Calculated properties

With r2SCAN, we obtain for Cu2ZnSiSe2Te2 [Fmm2] (-1% uniaxial strain along [001]) an a of 8.127 Å, a cell length b of 8.243 Å, a cell length c of 11.34 Å, a density ρ of 5.540 g/cm3, a mean nearest-neighbour distance of 2.430 Å and a minimum first-shell distance around Cu of 2.412 Å.
With HSE06+D3, we obtain for hexagonal F [P6_3/m, no. 176] (at 4 GPa) (remark: doubtful: two programs disagree under rVV10) an a of 7.946 Å, a cell length c of 2.813 Å, a density ρ of 2.461 g/cm3, a mean nearest-neighbour distance of 1.386 Å, a minimum first-shell distance around F of 1.386 Å and a longest F–neighbour distance in the first coordination sphere of 1.386 Å. When F2 (solid) at ambient pressure is measured, the density is 1.9 g/cm³.
With r2SCAN, we obtain for CuZnHgBS4 [I-4] an a of 5.384 Å, a cell length c of 9.841 Å, a density ρ of 5.455 g/cm3 and a mean nearest-neighbour distance of 2.114 Å.
Calculations on trigonal PtRbO6Cl [P312, no. 149] ([0001] axis strained uniaxially by -0.5%) with r2SCAN yield an a of 4.898 Å, a cell length c of 6.316 Å, a density ρ of 5.215 g/cm3, a mean nearest-neighbour distance of 1.866 Å, a minimum first-shell distance around Pt of 1.986 Å and a longest Pt–neighbour distance in the first coordination sphere of 1.986 Å.
Calculations on cubic Co3Ge [Pm-3m, no. 221] with PBEsol yield an a of 3.502 Å, a density ρ of 9.644 g/cm3, a mean nearest-neighbour distance of 2.476 Å and an average distance between Co and its 12 nearest neighbours of 2.476 Å.
With r2SCAN, we obtain for cubic NiSc [Pm-3m, no. 221] an a of 3.147 Å, a density ρ of 5.523 g/cm3 and a mean nearest-neighbour distance of 2.725 Å. Experiment gives it a = 3.171 Å (diffraction).
With r2SCAN, we obtain for tetragonal Ba4SbSe2Br [I4/mmm, no. 139] an a of 6.792 Å, a cell length c of 13.64 Å, a density ρ of 4.796 g/cm3, a mean nearest-neighbour distance of 3.377 Å and an average distance between Ba and its 6 nearest neighbours of 3.401 Å.
With r2SCAN, we obtain for tetragonal AgY2Cd [P4/mmm, no. 123] (+1.2% (001) biaxial strain) an a of 3.708 Å, a cell length c of 7.335 Å, a density ρ of 6.554 g/cm3, a mean nearest-neighbour distance of 3.178 Å, a minimum first-shell distance around Ag of 3.157 Å and a longest Ag–neighbour distance in the first coordination sphere of 3.157 Å.
Calculations on tetragonal Ga3BP4 [P-4m2, no. 115] with HSE06 yield an a of 3.669 Å, a cell length c of 10.68 Å, a density ρ of 3.971 g/cm3 and a mean nearest-neighbour distance of 2.244 Å.
Calculations on Mg2ZnN2 [I4/mmm] (at 8 GPa) with r2SCAN yield an a of 3.050 Å, a cell length c of 12.00 Å, a density ρ of 4.224 g/cm3, a mean nearest-neighbour distance of 1.938 Å, a minimum first-shell distance around Zn of 1.815 Å and a longest Zn–neighbour distance in the first coordination sphere of 1.815 Å.
With r2SCAN, we obtain for rhombohedral ordered Sn0.5Ge0.25Si0.25 [R3m, no. 160] (-1.5% (0001) biaxial strain) an a of 4.227 Å, a cell length c of 21.16 Å, a density ρ of 5.145 g/cm3, a mean nearest-neighbour distance of 2.600 Å, a minimum first-shell distance around Si of 2.592 Å and a longest Si–neighbour distance in the first coordination sphere of 2.601 Å.
With r2SCAN, we obtain for KTiF2Cl2 [P4/mmm] an a of 3.911 Å, a cell length c of 8.257 Å, a density ρ of 2.575 g/cm3 and a mean nearest-neighbour distance of 2.331 Å.
With r2SCAN, we obtain for tetragonal MoNb4 [I4/m, no. 87] (+1% (001) biaxial strain) an a of 7.419 Å, a cell length c of 3.207 Å, a density ρ of 8.796 g/cm3, a mean nearest-neighbour distance of 2.792 Å, a minimum first-shell distance around Nb of 2.792 Å and a longest Nb–neighbour distance in the first coordination sphere of 3.385 Å.
With r2SCAN, we obtain for tetragonal VK3O4 [I-42m, no. 121] (-2% (001) biaxial strain) an a of 5.484 Å, a cell length c of 10.56 Å, a density ρ of 2.428 g/cm3, a mean nearest-neighbour distance of 2.058 Å, a minimum first-shell distance around O of 1.719 Å and a longest O–neighbour distance in the first coordination sphere of 1.719 Å. As measured, unstrained VK3O4 (β, I-42m) has a = 5.93, c = 8.11 Å (powder, X-ray diffraction).
With r2SCAN, we obtain for Ca2Au2PSb [P3m1] an a of 4.475 Å, a cell length c of 8.050 Å, a density ρ of 7.455 g/cm3, a mean nearest-neighbour distance of 2.790 Å, a minimum first-shell distance around P of 2.586 Å and a longest P–neighbour distance in the first coordination sphere of 2.586 Å.
With r2SCAN, we obtain for CuAl2-type In2Ag (-4.5% (110) biaxial strain) an a of 6.897 Å, a cell length c of 5.478 Å, a density ρ of 8.646 g/cm3, a mean nearest-neighbour distance of 2.861 Å, a minimum first-shell distance around Ag of 2.739 Å and a longest Ag–neighbour distance in the first coordination sphere of 3.018 Å. Measurements on unstrained In2Ag (tetragonal, I4/mcm) find a = 6.869, c = 5.604 Å.
Calculations on hexagonal GaBaSi [P-6m2, no. 187] with r2SCAN yield an a of 4.233 Å, a cell length c of 5.169 Å, a density ρ of 4.869 g/cm3, a mean nearest-neighbour distance of 2.815 Å and an average distance between Ba and its 12 nearest neighbours of 3.557 Å.
With r2SCAN, we obtain for tetragonal YMg6Ca [P4/mmm, no. 123] an a of 6.689 Å, a cell length c of 4.684 Å, a density ρ of 2.178 g/cm3 and a mean nearest-neighbour distance of 3.291 Å.
With HSE06, we obtain for rhombohedral SrBaAsI [R3m, no. 160] (-1.6% (11-20) biaxial strain) an a of 4.681 Å, a cell length c of 23.94 Å, a density ρ of 4.620 g/cm3, a mean nearest-neighbour distance of 3.218 Å, a minimum first-shell distance around I of 3.504 Å and a longest I–neighbour distance in the first coordination sphere of 3.701 Å.
Calculations on Si [C2/m] with r2SCAN yield an a of 13.84 Å, a cell length b of 3.849 Å, a cell length c of 6.337 Å, a density ρ of 2.226 g/cm3, a mean nearest-neighbour distance of 2.340 Å and a β (conventional cell) of 96.79 deg. When Si (Fd-3m) is measured, the density is 2.3296 g/cm³ (near STP).
Calculations on triclinic GaAlIn4As4Sb2 [P1, no. 1] with r2SCAN yield an a of 7.479 Å, a cell length b of 7.480 Å, a cell length c of 7.480 Å, a density ρ of 5.336 g/cm3 and a mean nearest-neighbour distance of 2.565 Å.
Calculations on tetragonal Al2GaP2Sb [I-4m2, no. 119] ([001] axis strained uniaxially by -2.4%) with r2SCAN yield an a of 4.058 Å, a cell length c of 16.73 Å, a density ρ of 3.705 g/cm3, a mean nearest-neighbour distance of 2.430 Å, a minimum first-shell distance around Sb of 2.596 Å and a longest Sb–neighbour distance in the first coordination sphere of 2.596 Å.
With r2SCAN, we obtain for monoclinic ThCaRb2O4 [P2/m, no. 10] (+3.6% (010) biaxial strain) an a of 6.396 Å, a cell length b of 3.603 Å, a cell length c of 7.093 Å, a density ρ of 5.404 g/cm3, a mean nearest-neighbour distance of 2.519 Å and a minimum first-shell distance around Th of 2.309 Å.
With r2SCAN+D3(BJ), we obtain for monoclinic Sb4S5 [P2_1, no. 4] (at 1 GPa) an a of 6.786 Å, a cell length b of 11.76 Å, a cell length c of 6.783 Å, a density ρ of 4.382 g/cm3, a mean nearest-neighbour distance of 2.441 Å and a minimum first-shell distance around Sb of 2.429 Å.